Computed values

Within DFT (PBEsol), ScZr3Al2 [P-4m2] is found to have a lowest Γ-point phonon frequency excluding acoustic modes (imaginary reported as negative) of 85.31 1/cm, an ab-plane electron-phonon resistivity at 300 K of 62.99 μΩ cm, a c-axis electron-phonon resistivity at 300 K of 87.51 μΩ cm, an electron-phonon coupling constant λ of 0.603 and a mean free path of electrons at 300 K of 2.968 nm. HfTi$_{2}$C [Cmmm] was studied in BEEF-vdW, where its V/N equals 16 Å^3/atom. Sc2Te3 [C2/c] was studied in PET-OMAD-S (machine-learned potential), where its V/N equals 29 Å^3/atom. As measured, Sc2Te3 (Fddd) has a volume of 29.41 Å³/atom (298 K, diffraction). Within DFT (PBEsol), NaLaRuH$_{6}$ [F$\bar{4}$3m] is found to have an ε(0) of 12. Within DFT (r2SCAN), Rb$_{2}$NbSeBr$_{3}$F$_{2}$ [Fmm2] is found to have a crystal density of 3.757 g/cc, a mean nearest-neighbour distance of 2.578 angstrom, a lattice parameter a of 9.520 angstrom, a lattice constant b of 10.51 angstrom, a c of 10.97 angstrom and a mean radius of the first coordination shell around the fluorine site of 1.899 angstrom. Within DFT (r2SCAN), chalcopyrite ZnSnP$_{2}$ [I$\bar{4}$2d] (-3% [110] uniaxial strain) is found to have an E$_{strained}$ − E$_{unstrained}$ of 7.657 meV/atom and a uniaxial normal stress (compression negative) of -3.667 GPa. Y2S3 [C2/m] was studied in TM, where its V/N equals 25 Å^3/atom. Experiment gives Y2S3 (P21/m) a volume of 23.57 Å³/atom (293 K, diffraction). FeSi$_{2}$ [P4$_{2}$/mnm] was studied in hybrid DFT (HSE06), where its enthalpy of formation equals 0.2 eV per atom. Experimentally, FeSi2 (β-lebeauite, Cmce) has a formation enthalpy of -19.4 kcal/mol, or -0.28 eV/atom (298 K).